We ran r2SCAN on EuPt2Sb2 (space group #129) and found that its formation enthalpy is -0.86 eV per atom.
When AgSbCl (space group #164) (compare: mixture) is calculated with RPBE against the same mixture, the E_RPBE(compound) − E_RPBE(competing-phase mixture) is 70 meV/atom.
When K2Fe3Se4 (space group #72) is calculated with r2SCAN, the formation enthalpy is -0.82 eV per atom.
We ran PBE on LiTiOsSi (space group F-43m) and found that its net spin moment is 0.00 Bohr magnetons per atom.
When RhOCl (space group Pmmn) is calculated with HSE06, the computed electronic band gap is 1.73 eV.
When BaMnSn (space group #129) is calculated with r2SCAN, the bulk elastic modulus is 34 GPa.
We ran r2SCAN+rVV10 on Fe2GeSe4 (space group Pma2) and found that its formation enthalpy is -0.32 eV per atom.
When Mn3Co6Sn2Te (space group #71) is calculated with r2SCAN, the ρ_calc is 9.20 g/cm3, the atomisation energy per atom is 4.01 eV per atom and the DOS(E_F) is 0.216 per eV per atom.
When PrB3O6 (space group #15) is calculated with r2SCAN+rVV10, the bulk elastic modulus is 141 GPa.
When YBeC (space group #187) is calculated with r2SCAN, the cell volume per atom is 12.4 Å³ per atom.
When SnI3 (space group #148) is calculated with HSE06, the computed E_g (direct) is 1.03 eV.
When KMn4Sb3 (space group #123) is calculated with r2SCAN+rVV10, the ρ_calc is 4.98 g/cm3, the formation energy ΔE_cp relative to the most competing phases is 22 meV/atom and the atomisation energy per atom is 3.20 eV per atom.
We ran r2SCAN on FeCo2Al3 (space group #123) and found that its maximum local magnetic moment is 2.07 Bohr magnetons, its volume magnetization μ_0M is 0.00 T, its abs(P(E_F)) is 0.0 % and its E(lowest non-FM order) − E(FM) is -19 meV per magnetic atom.
When Li(NH3)Br (space group #31) is calculated with r2SCAN+rVV10, the cell volume per atom is 13.9 Å³ per atom.
When CsFeO2 (space group #167) is calculated with r2SCAN+U, the formation enthalpy is -1.78 eV per atom.
We ran r2SCAN on PbTaF7 (space group P21/m) and found that its cell volume per atom is 13.5 Å³ per atom.
We ran r2SCAN on K2Fe2PdO5 (space group #155) and found that its net spin moment is 0.00 Bohr magnetons per atom.
We ran r2SCAN+U on Cs3CoO3(O2) (space group #2) and found that its formation enthalpy is -1.25 eV per atom.
We ran PBE on Ag2HgI4 (space group I-4) and found that its formation enthalpy is -0.30 eV per atom.
We ran r2SCAN on MoGaGe (space group #153) and found that its ρ_calc is 8.78 g/cm3, its formation energy ΔE_cp relative to the most competing phases is 17 meV/atom, its atomisation energy per atom is 4.26 eV per atom and its DOS(E_F) is 0.62 per eV per atom.
When LiMnCrO4 (space group #74) is calculated with r2SCAN+U, the ρ_calc is 4.30 g/cm3 and the formation energy ΔE_cp relative to the most competing phases is -33 meV/atom.
When NpVB4 (space group P6/mmm) is calculated with r2SCAN, the net spin moment is 0.00 Bohr magnetons per atom.
We ran r2SCAN on TlAtF6 (space group R-3) and found that its cell volume per atom is 17.2 Å³ per atom.
We ran r2SCAN on CaEu4N3 (space group #160) (remark: the magnetic order is undecided) and found that its maximum local magnetic moment is 6.65 Bohr magnetons, its volume magnetization μ_0M is 0.00 T, its abs(P(E_F)) is 0.0 % and its E(lowest non-FM order) − E(FM) is -1 meV per magnetic atom.
When Cu3MnRu4O12 (space group Im-3) is calculated with r2SCAN, the maximum local magnetic moment is 4.55 Bohr magnetons, the volume magnetization μ_0M is 0.58 T and the abs(P(E_F)) is 100 %.
We ran r2SCAN+rVV10 on Y3BiS6 (space group #12) and found that its cell volume per atom is 26.0 Å³ per atom.
When CoRuO4 (space group #109) is calculated with r2SCAN+U, the maximum local magnetic moment is 1.03 Bohr magnetons, the volume magnetization μ_0M is 0.06 T, the abs(P(E_F)) is 33 % and the E(lowest non-FM order) − E(FM) is -15 meV per magnetic atom.
We ran r2SCAN on YFe2H3 (space group #166) and found that its ρ_calc is 5.60 g/cm3, its formation energy ΔE_cp relative to the most competing phases is 259 meV/atom, its atomisation energy per atom is 3.63 eV per atom and its DOS(E_F) is 0.26 per eV per atom.
When RbZn2(BO3)Cl2 (space group R32) is calculated with r2SCAN, the cell volume per atom is 21.7 Å³ per atom.
When MnFe2O4 (Fd-3m) is measured, the volume is 10.96 Å³/atom (diffraction). We ran r2SCAN on jacobsite (MnFe2O4) and found that its cell volume per atom is 10.8 Å³ per atom.
When La2CdBi4 (space group #115) (no spin) is calculated with r2SCAN, the bulk elastic modulus is 49 GPa.
When K8Nb8V6O39 (space group P-3m1) is calculated with r2SCAN+rVV10, the ρ_calc is 3.69 g/cm3, the formation energy ΔE_cp relative to the most competing phases is 30 meV/atom and the atomisation energy per atom is 6.03 eV per atom.